Calculated properties

Experimentally, WSe2 (P63/mmc) has a static permittivity of 16 (in the basal plane). Within LDA, 2H-tungsten(IV) selenide is found to have a static dielectric constant of 13.1.
Within PBEsol, In2GaAlO6 (P-6m2, #187) is found to have a static dielectric constant of 11.4.
Mg2ZnO3 (Immm, #71) (-0.8% (010) biaxial strain) was studied in PBEsol, where its static dielectric constant equals 13.3.
LiAsF6 (R-3) was studied in PBEsol, where its static dielectric constant equals 5.7.
Within PBEsol, zinc-blende beryllium selenide (ε_[111] = -1.2%, uniaxial) is found to have a static dielectric constant of 7.7.
yttrium orthoniobate (P2/c, #13) (-1% (010) biaxial strain) was studied in PBEsol, where its static dielectric constant equals 16.7.
In the lab, unstrained ZnTe (zincblende, F-43m) shows a static permittivity of 10.4. Within PBE, zinc-blende ZnTe (+1% (001) biaxial strain) (remark: doubtful) is found to have a static dielectric constant of 12.3.
Measurements on unstrained Si3N4 (amorphous) find a static permittivity of 7.5 (298 K). willemite-II Si3N4 (I-43d) (-0.5% biaxial strain in the (111) plane) was studied in PBE, where its static dielectric constant equals 9.4.
Within PBEsol, GaAlPAs (P3m1) (+1% biaxial strain in the (0001) plane, other dimensions held) (remark: doubtful) is found to have a static dielectric constant of 12.8.
Within PBE, Sc2GaN3 (P-3m1, #164) (at the lattice parameters of Sc2InN3) is found to have a static dielectric constant of 140.6.
In the lab, unstrained ZnS (phase not stated) shows a static permittivity of 8 (polycrystal, Irtran 2, at 8.5-12 GHz). wurtzite zinc monosulfide (-2.4% (11-20) biaxial strain) was studied in PBE, where its static dielectric constant equals 8.9.
In experiments on GaP (zincblende, F-43m), the static permittivity is 10.75 (1.6 K, C-O pair spectrum). gallium monophosphide (R-3m, #166) was studied in r2SCAN+D4, where its static dielectric constant equals 12.0.
cesium hexafluorostannate(IV) (Fm-3m, #225) was studied in PBEsol, where its static dielectric constant equals 7.2.
Within PBE, NbNO (I41md, #109) (at 4 GPa) is found to have a static dielectric constant of 66.7.
When Sb2S3 (Pnma) is measured, the static permittivity is 15 (in the basal plane). Within PBE+D3(BJ), diantimony trisulfide (C2/m, #12) (remark: doubtful) is found to have a static dielectric constant of 46.3.
Within PBE, calcite-type scandium orthoborate (at 6 GPa) is found to have a static dielectric constant of 13.9.
ScGaAl2N4 (Cm, #8) ((010)-plane biaxial strain: +2.4%, cell clamped out of plane) was studied in PBE, where its static dielectric constant equals 11.5.
When unstrained TeO2 (P41212) is measured, the static permittivity is 23.44 (single crystal). Within PBE, tellurium(IV) oxide (P43212, #96) (-0.8% (001) biaxial strain) is found to have a static dielectric constant of 23.9.
bismuthyl fluoride (R-3m, #166) (-2.4% (0001) biaxial strain) was studied in PBEsol, where its static dielectric constant equals 27.7.
As measured, unstrained SrSe (Fm-3m) has a static permittivity of 8.5. SrSe (Fm-3m) (+2.4% shear strain between [001] and [110]) was studied in LDA, where its static dielectric constant equals 11.3.
Experiment gives CsCl (Pm-3m) a static permittivity of 7.2. rock-salt caesium chloride was studied in PBEsol, where its static dielectric constant equals 6.0.
GaAl2N3 (Cmc21, #36) ((001)-plane biaxial strain: -2.4%, cell clamped out of plane) was studied in PBEsol, where its static dielectric constant equals 8.7.
Within PBEsol, dialuminum trisulfide (Cc, #9) (at the lattice parameters of Ga2S3) is found to have a static dielectric constant of 9.2.
In experiments on unstrained TiO2 (rutile, P42/mnm), the static permittivity is 100 (ceramic). Within r2SCAN, rutile TiO2 (P42/mnm) (-1% biaxial strain in the (001) plane) (remark: doubtful: two programs disagree under PBEsol) is found to have a static dielectric constant of 294.6.
In experiments on unstrained C (cubic, Fd-3m), the static permittivity is 5.7. Within r2SCAN+D3(BJ), carbon (Fd-3m, #227) ([110] axis strained by -1.5%, remaining dimensions unchanged) is found to have a static dielectric constant of 5.7.
As measured, NaBr (Fm-3m) has a static permittivity of 6.44 (298 K, at 1.6 kHz). rock-salt sodium bromide (Fm-3m, #225) was studied in PBEsol+D3(BJ), where its static dielectric constant equals 5.8.
In the lab, unstrained Si2N2O (Cmc21) shows a static permittivity of 4.8 (ceramic, at 10 GHz). Within PBEsol, sinoite (disilicon dinitride oxide) (+3% (100) biaxial strain) is found to have a static dielectric constant of 6.4.
Within PBEsol, TeSO6 (R-3, #148) (at 3 GPa) is found to have a static dielectric constant of 20.2.
ordered Ga0.2Sc0.8N (R-3m, #166) was studied in PBE, where its static dielectric constant equals 55.2.
Cs2AgSbCl6 double perovskite (Fm-3m) (+1% biaxial strain in the (110) plane) was studied in PBEsol, where its static dielectric constant equals 13.3.
Within PBEsol, ilmenite NaSbO3 (R-3) (+1% biaxial strain in the (0001) plane) is found to have a static dielectric constant of 8.0.
β-Li3PO4 (Pmn21) was studied in PBE, where its static dielectric constant equals 5.7.